Simulation summary

SrSc₂TiO₆ [R32] / MACE-MPA-0 (machine-learned potential) / lowest ω_opt(Γ) (< 0 if imaginary) -319.6 cm⁻¹
HfTiIr₂Si₄ [Pm] / DFT (PBEsol) / mean atomic volume 14.5 Å³/atom
HfZrSe4, sheet, +3% biaxial strain in its plane / optB88-vdW / valence band maximum below the vacuum level 6.11 eV
α-NiS [P63/mmc] / DFT (r2SCAN) / N(E) within ~0.2 eV of E_F 0.640 states/eV per atom / average electron speed at the Fermi level 3.401 10⁵ m/s
WSe₂ [R3m], keeping the WS₂ lattice / DFT (PBE) / theoretical min. direct gap 1.550 eV [experiment: unstrained WSe2 (P63/mmc): smallest direct gap = 1.62 eV (spectroscopic ellipsometry)]
Au₂In₃Sn [R3̄m], R3̄m configuration, 50% heteroatomic pairs / PET-OMAD-S (machine-learned potential) / incompressibility 67 GPa
VBi2CrO6 [C2/c] / PBE+U / lattice parameter a 9.667 Å / lattice parameter b 5.609 Å / c-axis lattice parameter 9.875 Å / conventional unit cell angle β 109.0 deg
SnSi₃O₈ [Cmmm], keeping the GeSi₃O₈ lattice / revTPSS / CBM effective mass 0.38 m_e
Sc₃YN [Pm3̄m] / DFT-LDA / N(E) within ~0.2 eV of E_F 1.525 states/eV per atom
InTe, atomically thin sheet, keeping the InSe lattice / HSE06@PBE / theoretical E_g 2.18 eV
KLaSn2S6 [P4/mmm] / PET-OMat-S (machine-learned potential) / C44 17.08 GPa / Poisson's ratio from the Hill-averaged bulk and shear moduli 0.330 / v_L (polycrystal) 4.482 km/s / transverse elastic wave velocity in the polycrystal 2.259 km/s / Debye temperature from elastic constants 256.2 K
InSc2N3 [Immm], on the lattice of YSc2N3 / DFT (PBE) / polycrystalline shear modulus in the Voigt-Reuss-Hill approximation 97.97 GPa / E_Hill 241.0 GPa
PbHfO3 [Amm2] / DFT (PBEsol) / CBM effective mass 0.33 m_e
TiSi2O6 [C2], +1.5% biaxial strain in the (001) plane / PET-MAD-S 1.6 (machine-learned potential) / mean atomic volume 14.8 Å³/atom
CrMn3Te4 [C2/m] / DFT (PBE) / net magnetic moment μ 0.11 μB per atom
TlBiS2 [P63/mmc] / SevenNet-0 (machine-learned potential) / incompressibility 36 GPa [experiment: TlBiS2 (R-3m): bulk modulus = 37.65 GPa (powder, equation of state under pressure)]
Cs₂RbBiF₆ [Fm3̄m], (001) biaxial strain, ε = +1.6% / DFT (PBE) / mean atomic volume 25.5 Å³/atom [experiment: unstrained Cs2RbBiF6 (Fm-3m): volume = 22.96 Å³/atom (diffraction)]
TiNbC₂ [P4/mmm] / revPBE / incompressibility 272 GPa
ReSSe [P1̄], (001) biaxial strain, ε = +1% / PBE+D3(BJ) / mean atomic volume 19.2 Å³/atom
Hf3GeO8 [Pmm2] / HSE06@PBE / theoretical E_g 3.64 eV
AlGaO₃ [Pnma] / DFT (r2SCAN) / reciprocal of the direction-averaged inverse hole effective mass 1.834 m_e
CdMnSe₂ [R3m] / PBE0 (remark: not the ground state) / theoretical E_g 2.05 eV
Cs₂MnSnTe₄ [Fddd], +3.6% [010] uniaxial strain, lateral dimensions fixed / BLYP / CBM effective mass 0.33 m_e
NiAs-type AlP [P63/mmc], +0.5% biaxial strain in the (0001) plane / DFT (PBE) / lowest ω_opt(Γ) (< 0 if imaginary) 179.3 cm⁻¹
Cu₃In₂AlO₆ [P3̄m1], (101̄0) biaxial strain, ε = +0.5% / DFT (PBEsol) / mean atomic volume 12.5 Å³/atom
W₂MoO₉ [Cmmm] / DFT (PBE) (remark: doubtful: the gap is so narrow that the bands may be inverted) / reciprocal of the direction-averaged inverse hole effective mass 1.909 m_e
ZrTa₂C₃ [P3̄m1], (0001) biaxial strain, ε = +2.4% / DFT (PBEsol) / N(E) within ~0.4 eV of E_F 0.281 states/eV per atom / E(ε) − E(0) 22.58 meV per atom / mean biaxial stress (tension positive) 13.15 GPa
Ba2Mn6O13 [C2/m] / DFT (r2SCAN) / maximum local spin moment 3.270 Bohr magnetons
WRuIrCo [Pmmm], [100] axis strained uniaxially by -1.5% / DFT (PBEsol) / longest Ir bond length in the first coordination shell 2.684 Å / mean lateral strain ε_lat 0.521 %
CrTaTe4 [P-6m2] / DFT (r2SCAN) / theoretical E_g 0.00 eV
WMoS₂Se₂ [P6̄m2] / GFN1-xTB (tight binding) (remark: doubtful: it relaxed to a cell whose proportions differ from the given one's by over 8%) / reciprocal of the direction-averaged inverse hole effective mass 1.087 m_e / polycrystalline shear modulus in the Voigt-Reuss-Hill approximation 33.04 GPa / E_Hill 82.71 GPa / C11 166.1 GPa / C12 30.75 GPa
Si₂SeCTe₅ [P3m1] / rVV10 / mean atomic volume 26.2 Å³/atom